DFT results

Compound; Space group; System; Method; Remark; Result; lab value
cobalt(557); Fm-3m, no. 225; stepped surface with (111) terraces, unreconstructed; r2SCAN+rVV10 on rescaled PBEsol geometries; not checked against measurements; work function φ 4.93 eV; Co (fcc, Fm-3m): work function = 5 eV
platinum(465); Fm-3m, no. 225; stepped surface with (111) terraces, unreconstructed; LDA on rescaled PBEsol geometries; not checked against measurements; work function φ 5.91 eV; Pt (Fm-3m): work function = 5.64 eV (polycrystal, photoelectric effect)
cobalt disilicide; Fm-3m, no. 225; brittle cleavage on a (111) plane containing an interstitial hydrogen layer, fluorite prototype, 2.05 H/nm² or 1 per 4 primitive cells in the plane, uncharged cell, cleavage between planes with d = 1.53 Å, Si outermost on both fracture surfaces, H on the surface once the cleaved slab is relaxed; r²SCAN; -; work function φ (of the face with H) 5.03 eV; -
copper; Fm-3m, no. 225; cleavage along a (111) plane doped with In at Cu sites, indium sheet concentration 6.03/nm², equivalent to 1 in every 3 primitive planar cells, neutral supercell, split at an interlayer distance of 2.06 Å and then relaxed, In on the exposed face; r²SCAN; -; work function φ (of the face with In) 4.24 eV; -
TiN; Fm-3m; cleavage through a sheet of Cr on Ti sites in the (100) plane, 2.79 Cr per nm² or 1 per 4 primitive cells of the plane, neutral cell, cut between atomic planes 2.12 Å apart, with Ti and N outermost on both sides, with Cr on the relaxed surface after cleaving; r²SCAN; -; work function φ (of the face with Cr) 3.19 eV; -
Cu3Pd; Pm-3m; (100) surface, L12 structure, 18.4 Å slab, relaxed in the 1×1 cell, cut between atomic planes 1.84 Å apart, with Cu outermost on one side and Cu and Pd on the other; r²SCAN; -; "work function φ (on the side cut with Cu outermost) 4.59 eV; work function φ (on the side cut with Cu and Pd outermost) 4.89 eV"; -
Al(111) surface alloy with 25 at.% Pt in the outermost layer; -; -; RPBE; the added element's arrangement is assumed; work function φ 3.97 eV; -
TaN; Fm-3m; (110) surface, 15.5 Å slab, relaxed in the 1×1 cell, a cut that shares one atomic plane's atoms between the two sides, with N outermost on one side and Ta on the other; r²SCAN; "in r2SCAN the structure is unstable, or nearly so, even before it's strained; may depend on the slab's thickness; r2SCAN probably overstates the clean faces' magnetism; the clean faces are a reconstruction, which may need heat to form; the slab may have begun to change phase, so it may depend on the thickness; the slab has begun to turn into another phase"; "work function φ (on the side cut with N outermost) 6.64 eV; work function φ (on the side cut with Ta outermost) 3.67 eV"; -
iridium; Fm-3m, no. 225; (11 9 -1) facet, stepped surface with (110) terraces, unreconstructed; r2SCAN+rVV10 on rescaled PBEsol geometries; not checked against measurements; work function φ 5.03 eV; -
Rh; Fm-3m; (110) surface, unreconstructed; LDA on rescaled PBEsol geometries; not checked against measurements; work function φ 4.96 eV; work function = 4.8 eV ((110) face)
bare C54-TiSi2(001); -; in the lower form that is left once adsorbed Zr(NEtMe)4 is removed; r2SCAN+rVV10; "the thin slab distorts; the surface is metastable, as it has a lower form"; work function φ 4.15 eV; -
ZrSi2; Cmcm; (101) surface, C49 structure, axes c < a < b, 13.0 Å slab, relaxed in the 1×1 cell, a cut that shares one atomic plane's atoms between the two sides, with Si outermost on one side and Zr and Si on the other; r²SCAN; may depend on the slab's thickness; "work function φ (on the side cut with Si outermost) 4.12 eV; work function φ (on the side cut with Zr and Si outermost) 3.94 eV"; -